Computed values

Hf4Al2CF in P-3m1, on the lattice of Hf4Al2CN | WC | density of states within about 0.2 eV of the Fermi level: 0.385 states/eV per atom
Ti4InGeN2 in P-6m2, #187 | AM05 | density of states within about 0.2 eV of the Fermi level: 0.537 states/eV per atom
CaPdZn6 in P4/mmm | PBEsol | density of states within about 0.2 eV of the Fermi level: 0.450 states/eV per atom
TaTi3C4 (tantalum titanium carbide) in Pm-3m, #221 | LDA | density of states within about 0.2 eV of the Fermi level: 0.231 states/eV per atom
intermetallic Co2TiAl in P4/mmm, #123 | r2SCAN | density of states within about 0.2 eV of the Fermi level: 0.299 states/eV per atom | mean Fermi velocity: 4.594 10⁵ m/s | spin polarisation near the Fermi level: 94.86 % | largest spin moment on one atom: 0.886 μB [experiment: Co2TiAl (Fm-3m): ordered moment = 0.35 μB (for Co)]
intermetallic NbPd2Pt in P4/mmm, #123 | revTPSS | density of states within about 0.2 eV of the Fermi level: 1.471 states/eV per atom | mean Fermi velocity: 2.326 10⁵ m/s
intermetallic Sc3ZnAl2 in P4/mmm, #123, ε_biax = -3% in the (110) plane | LDA | density of states within about 0.2 eV of the Fermi level: 0.589 states/eV per atom | energy relative to the unstrained cell: 22.27 meV/atom | mean in-plane stress, positive in tension: -7.063 GPa
TiWSi2C4 in P3m1, #156 | r2SCAN | density of states within about 0.2 eV of the Fermi level: 0.358 states/eV per atom
intermetallic Zr3Pt2PdZn3 in P-62m, #189 | r2SCAN+SOC | density of states within about 0.2 eV of the Fermi level: 0.577 states/eV per atom
intermetallic W5TiAl2 in P-4m2, #115 | HSE06 | density of states within about 0.2 eV of the Fermi level: 0.319 states/eV per atom
intermetallic PtAg3 in P4/mmm, #123 | HSE06 | density of states within about 0.2 eV of the Fermi level: 0.266 states/eV per atom | mean Fermi velocity: 12.20 10⁵ m/s
Ti2V3C4 in C2/m | r2SCAN+D3(BJ) | density of states within about 0.2 eV of the Fermi level: 0.406 states/eV per atom
ordered Ga0.6Al0.4P0.4Sb0.6 in R3m, #160 | OFR2 | density of states within about 0.2 eV of the Fermi level: 0.031 states/eV per atom
ZrGe (zirconium monogermanide) in Cmcm, #63 | PBEsol | density of states within about 0.2 eV of the Fermi level: 0.325 states/eV per atom | mean Fermi velocity: 4.365 10⁵ m/s
In2GaTe2Se in P-3m1, #164, (11-20) in-plane biaxial strain of +3%, no out-of-plane cell relaxation | PBEsol (remark: doubtful) | density of states within about 0.2 eV of the Fermi level: 0.436 states/eV per atom
intermetallic TiTaRuAl5 in P4/mmm, #123 | LDA | density of states within about 0.2 eV of the Fermi level: 0.664 states/eV per atom
Sc4Zr2Bi2ON in I4/mmm, #139 | rMS-RPBEl | density of states within about 0.2 eV of the Fermi level: 0.788 states/eV per atom
intermetallic AgCu5 in Pmmm, #47 | WC | density of states within about 0.2 eV of the Fermi level: 0.284 states/eV per atom
intermetallic NbIr3 in Pm-3m, #221 | SCAN | density of states within about 0.2 eV of the Fermi level: 0.281 states/eV per atom | mean Fermi velocity: 7.076 10⁵ m/s
MnZnSi (manganese zinc silicide) in P4/nmm, #129 | r2SCAN+SOC (remark: not the ground state) | density of states within about 0.2 eV of the Fermi level: 0.470 states/eV per atom | largest spin moment on one atom: 2.422 μB | largest orbital moment on one atom, in size: 0.008 μB
Sb4AlN5 in I-4m2 | vdW-DF2 | density of states within about 0.2 eV of the Fermi level: 0.374 states/eV per atom
intermetallic PdAu2Sn4 in R-3m, #166, +2% strain applied along the [0001] axis | optB88-vdW | density of states within about 0.2 eV of the Fermi level: 0.447 states/eV per atom | energy relative to the unstrained cell: 0.821 meV/atom | uniaxial stress, positive in tension: 0.629 GPa
intermetallic WRuRhPt in Pmmm, #47 | optB88-vdW | density of states within about 0.2 eV of the Fermi level: 0.857 states/eV per atom | mean Fermi velocity: 3.670 10⁵ m/s
TaNb2N3 (tantalum niobium nitride) in Amm2, #38 | BLYP | density of states within about 0.2 eV of the Fermi level: 0.103 states/eV per atom
intermetallic AgCu in Pm-3m, #221 | vdW-DF3-opt2 | density of states within about 0.2 eV of the Fermi level: 0.310 states/eV per atom
ordered Zr2Ge0.5Si0.5 in I422, #97 | HSE06 | density of states within about 0.2 eV of the Fermi level: 0.394 states/eV per atom
intermetallic BaLa2Ag3 in P4/mmm, #123 | vdW-DF2 | density of states within about 0.2 eV of the Fermi level: 1.102 states/eV per atom
ordered Ta0.5Nb0.5W in Imm2, #44 | TASK | density of states within about 0.2 eV of the Fermi level: 0.632 states/eV per atom | mean Fermi velocity: 6.106 10⁵ m/s
Ti4CuInC2 in P-6m2 | r2SCAN | density of states within about 0.2 eV of the Fermi level: 0.735 states/eV per atom
intermetallic Cu3PtGa4 in P4/mmm, #123 | LDA (remark: doubtful) | density of states within about 0.2 eV of the Fermi level: 0.342 states/eV per atom
Zr3NiO (zirconium nickel oxide) in Cmcm, #63, ε_biax = +1% in the (001) plane | vdW-DF2 | density of states within about 0.2 eV of the Fermi level: 0.805 states/eV per atom | energy relative to the unstrained cell: 2.621 meV/atom | mean in-plane stress, positive in tension: 2.455 GPa
MgZr3C (magnesium zirconium carbide) in Pm-3m, #221 | LDA | density of states within about 0.2 eV of the Fermi level: 0.556 states/eV per atom | shear modulus (Hill average): 87.18 GPa | Young's modulus (Hill average): 214.5 GPa | elastic constant C11: 282.2 GPa | elastic constant C12: 57.69 GPa | elastic constant C44: 73.56 GPa